{"compound": "Sc2Se", "space_group": "P4/nmm", "method": "r2SCAN", "magnetization M [μB per atom]": 0.00}
{"compound": "FeGaAlSe4", "space_group": "I-4", "system": "V(Ga)^{×}, Ga-rich limit", "method": "r2SCAN", "defect formation energy [eV]": 2.64}
{"compound": "MgMnCr5Te8", "space_group": "C2/m", "method": "r2SCAN", "density ρ [g cm⁻³]": 6.01, "energy relative to the most stable decomposition products [meV/atom]": 46, "cohesion energy [eV/atom]": 3.20, "total density of states (TDOS) at EF [per eV per atom]": 0.22}
{"compound": "Fe5CoGe6", "space_group": "P2/m", "system": "(101) surface", "method": "r2SCAN", "E_vac − EF [eV]": 4.51}
{"compound": "La4Zn3O9", "space_group": "Cc", "method": "r²SCAN+U", "heat of formation [eV/atom]": -2.91}
{"compound": "TiO2", "space_group": "P-3m1", "method": "r2SCAN", "magnetization M [μB per atom]": 0.00}
{"compound": "Zr4NbGe3(411) slab", "space_group": "I4/mcm", "method": "r2SCAN", "surface energy per unit area [J/m²]": 1.89}
{"compound": "Hf5In2B8", "space_group": "P-6m2", "method": "PBEsol", "compression modulus [GPa]": 184}
{"compound": "YCo2Si2", "space_group": "I4/mmm", "method": "r2SCAN", "heat of formation [eV/atom]": -0.76}
{"compound": "HfTa2Fe2CuInSb2(010) slab", "space_group": "Imm2", "system": "nonmagnetic calculation", "method": "r2SCAN", "surface energy per unit area [J/m²]": 2.04}
{"compound": "Ba6Ge5N2", "space_group": "Pmmn", "method": "r2SCAN", "magnetization M [μB per atom]": 0.00}
{"compound": "RbBa3Hf3O8F3", "space_group": "P4/nmm", "method": "r²SCAN+rVV10", "magnetization M [μB per atom]": 0.00}
{"compound": "Ca2Gd4Al7Si3O23N", "space_group": "C2", "system": "site: Gd4", "method": "PBEsol ΔSCF, scaled to measurement", "position of the lowest-energy 4f-5d absorption band of trivalent cerium [eV]": 2.60, "Ce³⁺ 5d–4f emission energy [eV]": 2.31}
{"compound": "Hf2Ge2SbTe", "space_group": "P4/nmm", "method": "r²SCAN+rVV10", "density ρ [g cm⁻³]": 9.98, "cohesion energy [eV/atom]": 5.13, "total density of states (TDOS) at EF [per eV per atom]": 0.241}
{"compound": "Ge3I4Br2", "space_group": "Fdd2", "method": "evGW0", "calculated VBM–CBM gap [eV]": 3.23}
{"compound": "Ag3Ga4Se8", "space_group": "P-4", "method": "r²SCAN+rVV10", "rigidity modulus [GPa]": 14, "Young's modulus (Y) [GPa]": 39}
{"compound": "NiCuSb2(01-11) slab", "space_group": "P-3m1", "system": "nonmagnetic calculation", "method": "r2SCAN", "E_vac − EF [eV]": 4.55}
{"compound": "Na3SbO", "space_group": "P21", "method": "HSE06", "calculated smallest valence-to-conduction band separation at the same k-point [eV]": 1.34, "calculated band gap in the presence of spin-orbit coupling [eV]": 1.16}
{"compound": "Ni2GeAs2TeO12", "space_group": "P312", "method": "HSE06", "volume [Å³/atom]": 10.7}
{"compound": "1H-CaAlSi", "space_group": "P-6m2", "method": "r2SCAN", "calculated VBM–CBM gap [eV]": 0.00, "observed": "band gap = 0 eV (a metal, no gap)"}
{"compound": "B2AsP", "space_group": "I-42d", "method": "HSE06", "calculated VBM–CBM gap [eV]": 1.85}
{"compound": "CaPb2S3", "space_group": "Immm", "method": "r²SCAN+rVV10", "calculated smallest valence-to-conduction band separation at the same k-point [eV]": 1.73}
{"compound": "Rb3Na(TeO3)2", "space_group": "P-3", "method": "r²SCAN+rVV10, without spin-orbit coupling, averaged at 300 K, over all directions", "average hole effective mass [mₑ]": 2.05}
{"compound": "Cd3TeSe2", "space_group": "Fdd2", "method": "HSE06 with spin-orbit coupling where it matters, at 300 K", "m*_DOS,h (HSE06) [mₑ]": 0.73}